DFT results

Ta2O3I4 (space group C2/m), temperature: 300 / Boltzmann equation in r2SCAN+rVV10 / κl,avg (300 K, phonon BTE, r2SCAN) 3.15 W/(m K)
Sb₁₆O₂₁ (space group P4̄3m), non-spin-polarized / DFT (r2SCAN) / ρ 5.13 g/cm^3 / cohesive energy 4.02 eV/atom
NbSi2P4H (space group P63/mmc) / hybrid DFT (HSE06) / computed min. direct gap 2.07 eV
ordered Rb₀.₂₅Na₀.₇₅Br (space group R3̄m), temperature: 250 / Boltzmann equation in PET-MAD, on a structure that the potential relaxed and DFT didn't / relative coherence contribution to the lattice thermal conductivity at 250 K (BTE, machine-learned potential) 11 % / MLIP-BTE ratio of four-phonon to total scattering for heat-conducting modes at T = 250 K 16 % / Λ50 at 250 K (phonon BTE, MLIP) 8.0 nm
La₃O₄Cl (space group P4/mmm) / DFT (r2SCAN) / ρ 5.49 g/cm^3 / energy above the convex hull of competing phases 58 meV atom⁻¹ / cohesive energy 6.62 eV/atom
K3Cu3P2 (space group R-3m), temperature: 300, doping: 20 / DFT (r2SCAN) / transport effective mass of electrons for n = 10²⁰ cm⁻³ at 300 K 0.47 m0 / complexity factor (n-type, 10²⁰ carriers/cm³, 300 K) 4.4 / maximum n-type power factor along the best axis at 300 K (τ = 10 fs) 15.9 μW/(cm K²) / conductivity effective mass at a hole concentration of 10²⁰ cm⁻³ and 300 K 1.37 m0 / p-type Nv*K* at 300 K and a carrier density of 10²⁰ cm⁻³ 2.9 / maximum p-type power factor along the best axis at 300 K (τ = 10 fs) 23.8 μW/(cm K²)
SrPd₂H₃ (space group I4/mmm) / DFT (PBEsol) / ρ 7.27 g/cm^3 / DOS(EF) 0.14 per eV per atom
Rb₂PdH₃Br₃ (space group P31m) / DFT (r2SCAN) / volume per atom 25 A^3/atom
LuSc2Tc (space group P4/mmm) / r2SCAN+rVV10 / ρ 6.87 g/cm^3 / cohesive energy 4.99 eV/atom / DOS(EF) 0.758 per eV per atom
ordered K₀.₅Na₂Li₀.₅Bi (space group R3̄m) / r2SCAN+rVV10 / ρ 4.17 g/cm^3 / energy above the convex hull of competing phases 62 meV atom⁻¹ / cohesive energy 2.00 eV/atom
LuThP2 (space group P4/mmm) / DFT (r2SCAN) / energy above the convex hull of competing phases 44 meV atom⁻¹ / DOS(EF) 0.32 per eV per atom
Na₂(NO₃)Cl (space group Pnma) / G0W0@r2SCAN, before the exciton / computed G₀W₀ quasiparticle gap (excitonic effects neglected) 7.84 eV
LaTcPO (space group P4/nmm) / DFT (PBEsol) / enthalpy of formation -2.0 eV/atom
Zr₆MoTe₂ (space group P6̄2m), wavelength: 633, thickness: 10 / DFT (PBEsol) / colour coordinate b* 2 / metric chroma (C*) 2 / planar-surface αs 40 % / visible light transmission (VLT) at 10 nm film thickness 20 % / spectral width of the hyperbolic region 0.00 eV / reflectivity difference ΔR between polarisations at λ = 633 nm 1 points
UB2 (space group P6/mmm) / DFT (r2SCAN) / volume per atom 11 A^3/atom; vs experiment: volume 11.28 Å³/atom (diffraction)
Li₂Cd₂In (space group R3̄m) / DFT (r2SCAN) / enthalpy of formation -0.2 eV/atom